Computed values

The Mössbauer hyperfine parameters of 121Sb in Ca₃PSb (Cmcm) was studied in r2SCAN+rVV10, where its isomer shift against InSb (Sb) equals 1.44 mm/s, its quadrupole coupling (Sb) equals -4.55 mm/s, its field gradient Vzz (Sb) equals 10.4 ×10²¹ V/m² and its field gradient's asymmetry (Sb) equals 0.90. Within r²SCAN, Al₃BaPt₂ (Cmcm) is found to have an electrons per atom (filled shells, Ba 5p) of 5.9, a band centre from the Fermi level (filled shells, Ba 5p) of -13.70 eV, an electrons per atom (filled shells, Pt 5d) of 9.1, a band centre from the Fermi level (filled shells, Pt 5d) of -4.17 eV, an electrons per atom (filled shells, Al 3p) of 2.4 and a band centre from the Fermi level (filled shells, Al 3p) of -3.40 eV. Within r²SCAN, CaC2-III (C2/m) is found to have a shear modulus of 15.3 GPa, a Young's modulus of 42.3 GPa, a Poisson ratio of 0.38, a density of 2.20 g/cm³, a hydrostatic bulk modulus of 58.8 GPa and a universal anisotropy index of 24. Measurements on CaC2 (C2/m) find a density of 2.17 g/cm³ (III, X-ray density). Measurements on CaC2 (CaC2-I, tetragonal, I4/mmm) find a bulk modulus of 62 GPa (powder, in situ high-pressure XRD). Ca₂HfSb₄Y (P2/m) was studied in r2SCAN+rVV10, where its permittivity at 633 nm (ε1) equals 1.2 and its permittivity at 633 nm (ε2) equals 11. Within r²SCAN, the Mössbauer hyperfine parameters of 193Ir in Ir₂MgSn (Fm3̄m) is found to have an isomer shift against Ir metal (Ir) of -1.26 mm/s and a quadrupole splitting (Ir) of 0.00 mm/s. Within r²SCAN, SrCuN (C2/c) is found to have a volume of 18.0 Å³ per atom. As measured, SrCuN (Pnma) has a volume of 17.92 Å³/atom (diffraction). C₉H₄FeN₂O₄ (P2₁/c) was studied in r2SCAN+rVV10, where its mean Bader charge (Fe) equals 1.48 e, its mean Bader charge (C) equals 0.59 e, its mean Bader charge (O) equals -1.27 e, its mean Bader charge (N) equals -1.34 e and its mean Bader charge (H) equals 0.24 e. Within r²SCAN, Ga₅Rh₆Zr (Cmmm) is found to have a resistivity times mean free path along worst axis of 36.1 ×10⁻¹⁶ Ω m². AtBrTl₂ (R3̄m) was studied in r2SCAN+rVV10, where its calculated band gap equals 1.96 eV. Cr₄Ir₃Ru (I4/mmm) was studied in r²SCAN, where its mean spins with what they induce (Cr) equals 2.24 μB. CaPdSiZn₂ (Imm2) was studied in r²SCAN, where its interband ε2 (3 eV) equals 6.8 and its interband ε2 (5 eV) equals 6.7. Au₅Pt (Cmmm) was studied in r²SCAN, where its absorption of a small sphere in water (400 to 700 nm) equals 24 μm²/μm³ and its absorption of a small sphere in water (700 to 1350 nm) equals 3.7 μm²/μm³.